DFT results

LDA gives zincblende beryllium monosulfide (#216) (+1.5% (001) biaxial strain) a calculated band gap of 2.8 eV. Experimentally, unstrained BeS (F-43m) has a band gap of 5.5 eV. HSE06 predicts that zincblende beryllium monoxide has a calculated band gap of 8.7 eV. In the lab, BeO (P63mc) shows a band gap of 10.5 eV (300 K, average over anisotropy). HSE06 predicts that monoclinic HfZrTi2Ni4Ge4 (#6) ([010]–[001] shear strain: +1.12%) has a calculated band gap of 0.8 eV. HSE06 gives monoclinic HfZr3Ga4 (#8) a calculated band gap of 0.0 eV. GW (G0W0 from HSE06) predicts that trigonal CsAgSnCl6 (#149) ([11-20]–[1-100] shear strain: +4.5%) has a calculated band gap of 4.9 eV. r²SCAN predicts that tetragonal HfSc3Pd2Au6 (#107) has a calculated band gap of 0.0 eV. LDA+SOC predicts that cubic Pd3In (#221) has a calculated band gap of 0.0 eV. mBJ gives rhombohedral As2S2Se (#166) (at the lattice parameters of Sb2S2Se) a calculated band gap of 0.7 eV. Experiment gives unstrained As2S2Se (amorphous) an optical gap of 1.79 eV (298 K, glass; edge at 15% transmission, 0.178 cm thick (absorption about 8 cm-1), optical transmission). r²SCAN gives tetragonal LuCoPO (#129) (+0.75% (001) biaxial strain) a calculated band gap of 0.0 eV. HISS gives cubic ScMoV4 (#216) a calculated band gap of 0.0 eV. r²SCAN gives PtAlSn (F-43m) a calculated band gap of 0.0 eV. PBEsol gives FeAsS (P21/c) (at 1.5 GPa) a calculated band gap of 0.8 eV. Experimentally, FeAsS (P21/c) at ambient pressure has a band gap of 0.78 eV. optB88-vdW predicts that rhombohedral hafnium(IV) sulfide (#166) has a calculated band gap of 0.8 eV. In experiments on HfS2 (P-3m1), the band gap is 2.06 eV (20 K, transmittance and thermoreflectance). HSE12 predicts that rhombohedral Ca2LaP2 (#166) has a calculated band gap of 0.0 eV. PBEsol+DMFT predicts that monoclinic TaV2CN2 (#8) has a calculated band gap of 0.0 eV. HSE06 predicts that rhombohedral Mg4SSeTe2 (#160) has a calculated band gap of 2.4 eV. mTASK predicts that Ga3TeSe2 (Cm) has a calculated band gap of 1.9 eV. HSE06 predicts that tetragonal TiPd7 (#139) (+2.4% (100) biaxial strain) has a calculated band gap of 0.0 eV. HSE06 predicts that Al5N3P2 (R-3m) has a calculated band gap of 0.0 eV. WC gives rhombohedral YInS2 (#166) (at the lattice parameters of ScInS2) (remark: doubtful: the gap is so narrow that the bands may be crossed or inverted) a calculated band gap of 0.1 eV. LDA (VWN) predicts that rhombohedral Sr2PtPd3 (#166) has a calculated band gap of 0.0 eV. DSH predicts that tetragonal Mg2CdZnS4 (#115) has a calculated band gap of 4.2 eV. rSCAN predicts that AlB4N5 (I-4) (at 2 GPa) has a calculated band gap of 4.6 eV. HSE06 predicts that IrPtNiSi3 (R3m) has a calculated band gap of 0.0 eV. ωB97X predicts that PbGe2Si3N8 (R-3m) has a calculated band gap of 6.8 eV. r²SCAN gives SrO (P42/mnm) (on the lattice of BaO) a calculated band gap of 2.4 eV. As measured, unstrained SrO (Fm-3m) has a band gap of 5.77 eV. mBJ gives trigonal HfPb2O6 (#162) a calculated band gap of 2.5 eV. LDA gives rhombohedral CdGe2As2 (#166) a calculated band gap of 0.0 eV. DD-r²SCANH gives trigonal Na6OPo2 (#164) a calculated band gap of 2.1 eV. PBEsol predicts that tetragonal SrLaYAg (#99) has a calculated band gap of 0.0 eV. HSE06 predicts that orthorhombic Pb2BiInS5 (#36) has a calculated band gap of 2.1 eV. rVV10 gives trigonal Sn2SiS2Se4 (#156) a calculated band gap of 0.2 eV.